First-principles data

[r²SCAN] Fe3TeO6 [R3, No. 146], +1.5% uniaxial strain along [0001]: density of states within about 0.2 eV of the Fermi level = 0.508 states/eV per atom, spin polarisation near the Fermi level = -17.25 %, largest spin moment on one atom = 3.902 μB
[WC] Co3TiHfGeSi3 [Pm, No. 6], +4.5% shear strain between [010] and [001]: density of states within about 0.2 eV of the Fermi level = 0.678 states/eV per atom
[r2SCAN+rVV10] GaIn2NSb2 [Imm2, No. 44]: density of states within about 0.2 eV of the Fermi level = 0.390 states/eV per atom
[WC] Au4InAs [F-43m] (remark: doubtful): density of states within about 0.2 eV of the Fermi level = 0.363 states/eV per atom
[GGA-PBE] Co4WNb [F-43m, No. 216]: density of states within about 0.2 eV of the Fermi level = 1.686 states/eV per atom, spin polarisation near the Fermi level = -6.72 %, largest spin moment on one atom = 0.169 μB
[r²SCAN] IrMo [P-3m1, No. 164]: density of states within about 0.2 eV of the Fermi level = 0.865 states/eV per atom
[GGA-PBE] Ti5CN4 [R-3m]: density of states within about 0.2 eV of the Fermi level = 0.370 states/eV per atom
[GGA-PBEsol] GaBNSb [R3m, No. 160]: density of states within about 0.2 eV of the Fermi level = 0.133 states/eV per atom
[r²SCAN] CsCl-type ZnAu: density of states within about 0.2 eV of the Fermi level = 0.226 states/eV per atom, mean Fermi velocity = 15.89 10⁵ m/s, shear modulus (Hill average) = 24.32 GPa, Young's modulus (Hill average) = 68.85 GPa, elastic constant C11 = 145.3 GPa, elastic constant C12 = 131.1 GPa [lab value: C11 = 147.4 GPa (single crystal, experiment), C12 = 133.9 GPa (single crystal, experiment)]
[DFT-LDA] VTaS5 [Pm, No. 6]: density of states within about 0.2 eV of the Fermi level = 0.506 states/eV per atom
[WC] Au3Cd [Pm-3m, No. 221] (remark: doubtful): density of states within about 0.2 eV of the Fermi level = 0.299 states/eV per atom, mean Fermi velocity = 11.48 10⁵ m/s
[r²SCAN] V4CrN5 [I4/m], on the lattice of Ti4CrN5: density of states within about 0.2 eV of the Fermi level = 0.639 states/eV per atom, spin polarisation near the Fermi level = 49.22 %, largest spin moment on one atom = 2.833 μB
[r²SCAN] Cd4La [I4/mmm, No. 139], +1.8% shear strain between [100] and [001]: density of states within about 0.2 eV of the Fermi level = 0.705 states/eV per atom, energy relative to the unstrained cell = 0.642 meV/atom, shear stress = 0.437 GPa
[LAK] Pt2Si3 [P6_3/mmc, No. 194], +2% uniaxial strain along [1-100]: density of states within about 0.2 eV of the Fermi level = 0.252 states/eV per atom
[GGA-PBE] Sn3Si5 [P3m1, No. 156]: density of states within about 0.2 eV of the Fermi level = 0.228 states/eV per atom
[r2SCAN+rVV10] V2STe2 [P-6m2], +5.4% shear strain between [1-100] and [11-20] (remark: doubtful: the average over energy may be far from the value at the Fermi level itself, and can even change the other way): density of states within about 0.2 eV of the Fermi level = 0.531 states/eV per atom